formula & symmetry & system & method & remark & result & measured \\
\hline
Ba2Sb2Se5 & P21/c & - & DFT (r2SCAN) & - & volumetric mass density 5.120 g/cm^3; mean NN distance 2.749 Å; lattice constant a 9.005 Å; cell parameter along the b axis 9.447 Å; lattice parameter c 7.080 Å; ∠(a, c) of the conventional cell 100.5 degrees & - \\
Hf2GaN & R3m & at 10 GPa & OFR2 & - & theoretical E_gap 0.00 eV & - \\
ScAlPAs & R3m & - & DFT (PBEsol) & - & c13 50.77 GPa; c33 116.5 GPa; c44 0.86 GPa; ν_VRH 0.438 & - \\
CrWPt10 & I4/mmm & - & DFT (r2SCAN) & - & V/N 15.1 Å³ per atom & - \\
TiRuRh2 & P4/mmm & - & MACE-MPA-0 (machine-learned potential) & - & c44 135.1 GPa; ν_VRH 0.298; longitudinal wave speed c_L in a polycrystal 5.995 km s⁻¹; transverse acoustic velocity v_T in polycrystalline form 3.213 km s⁻¹; Debye temperature from elastic wave velocities 439.5 K & - \\
Ag2SnSTe2 & P3m1 & - & PET-OMAD-S (machine-learned potential) & without LO-TO splitting & top zone-centre optical mode 205 cm-1 & - \\
TiPdNiGa & F-43m & - & hybrid DFT (HSE06) & - & average DOS within approximately ±0.2 eV of the Fermi level 0.596 states/eV per atom; mean magnitude of the group velocity on the Fermi surface 4.035 10⁵ m/s & - \\
BaAl2SnO6 & P-3m1 & - & r²SCAN+D3(BJ) & - & m_e* 0.45 m0 & - \\
Zn2TiPbO6 & R3 & - & PBE0+SOC & - & bulk modulus 183 GPa & - \\
Ga2Al3As5 & Cm & at 4 GPa & DFT (PBEsol) & - & lowest ω_opt(Γ) (< 0 if imaginary) 65.37 cm-1; average high-frequency dielectric constant 10.50; directionally averaged long-wavelength refractive index 3.241 & - \\
Ra2CdSeO6 & Fm-3m & on the lattice of Ra2ZnSeO6 & DFT (PBEsol) & doubtful: the gap is so narrow that the bands may be crossed or inverted & theoretical E_gap 0.07 eV & - \\
Mg2Zr2Ag & I4/mmm & - & hybrid DFT (HSE06) & - & average DOS within approximately ±0.2 eV of the Fermi level 0.446 states/eV per atom & - \\
triclinic magnesium pyrovanadate & - & uniaxial strain ε = +0.8% along [100] & DFT (r2SCAN) & - & V/N 12.1 Å³ per atom & unstrained Mg2V2O7 (P-1): volume = 12.13 Å³/atom (diffraction) \\
Na2NiO2 & R-3m & - & hybrid DFT (HSE06) & doubtful: it relaxed to a cell whose proportions differ from the given one's by over 8% & net magnetic moment μ 0.40 μB per atom & - \\
Hg4BeSe4Te & Imm2 & - & hybrid DFT (HSE06) & - & theoretical E_gap 0.20 eV & - \\
half-Heusler yttrium platinum antimonide & - & uniaxial strain ε = -1.5% along [111] & r²SCAN0 & - & theoretical minimum direct band gap 1.510 eV & unstrained YPtSb (F-43m): band gap = 0.16 eV (high-temperature resistivity) \\
Nb2Ni & P63/mmc & - & HSE12s & - & average DOS within approximately ±0.2 eV of the Fermi level 0.980 states/eV per atom & - \\
CoIn & Pm-3m & - & DFT (LDA) & - & net magnetic moment μ 0.09 μB per atom & - \\
SrMg2La & P4/mmm & - & MACE-MPA-0 (machine-learned potential) & - & modulus of rigidity (Hill average) 15.94 GPa; Young's modulus (Voigt–Reuss–Hill average) 39.86 GPa; c11 40.45 GPa; c12 21.71 GPa; c13 20.26 GPa; c33 34.98 GPa & - \\
Zr2Co2FeNi & C2/m & - & optB86b-vdW & - & net magnetic moment μ 0.44 μB per atom & - \\
Sr2CaFe3Si6 & C2/m & - & PBEsol+DMFT & - & largest local d moment surviving at long times in the paramagnet 0.309 Bohr magnetons; largest instantaneous d-shell magnetic moment 1.689 Bohr magnetons; quasiparticle mass renormalization 1.287 & - \\
Zr7Mo & P4/mmm & - & hybrid DFT (HSE06) & - & theoretical E_gap 0.00 eV & - \\
LaYGaZn & F-43m & - & HSE12 & - & lowest ω_opt(Γ) (< 0 if imaginary) 116.8 cm-1 & - \\
Ca2AgCuAs2 & P-6m2 & with the lattice vectors of Sr2AgCuAs2 & DFT (r2SCAN) & - & average DOS within approximately ±0.2 eV of the Fermi level 0.022 states/eV per atom & - \\